Simulation summary

r2SCAN0 gives Bi4Ti3O12 in I4/mmm, #139 (at 2.5 GPa) a theoretical band gap of 4.11 eV. In experiments on Bi4Ti3O12 (phase not stated) at ambient pressure, the band gap is 3.2 eV. PBEsol+DMFT gives CoPt3 in P4/nmm, #129 (same cell size and shape as CoMn3) a theoretical band gap of 0.00 eV. revTPSS gives Sn2SiGe2 in R3m a theoretical band gap of 0.00 eV. HSE06 predicts that A15 V3Sn (uniaxial strain ∥ [111]: -3.6%) has a theoretical band gap of 0.00 eV. When unstrained V3Sn (A15, Pm-3n) is measured, the band gap is 0 eV (a metal, no gap). HSE06 gives SnMoS2Se2 in Pm (at 8 GPa) a theoretical band gap of 0.00 eV. r²SCAN gives FeTeSe in P2/m, #10 (remark: doubtful: the gap is so narrow that the bands may be crossed or inverted) a theoretical band gap of 0.08 eV. vdW-DF3-opt1 predicts that 1T-TiTe2 has a theoretical band gap of 0.00 eV. In the lab, TiTe2 (P-3m1) shows a band gap of 0 eV (metallic, no gap). HSE06 predicts that ordered Sr0.2Ca0.8Ag in P4/mmm, #123 (-1% isotropic strain within the (001) plane) has a theoretical band gap of 0.00 eV. GW (G0W0 from HSE06) predicts that CB4Cl6O in R3m, #160 (at 0.5 GPa) has a theoretical band gap of 7.28 eV. r2SCAN+D3(BJ) predicts that B2Al4As5P in P3m1, #156 has a theoretical band gap of 0.63 eV. PBEsol predicts that post-perovskite CaRhO3 has a theoretical band gap of 0.00 eV. PBEsol predicts that SrCaZr2O6 in P4/mmm has a theoretical band gap of 3.28 eV.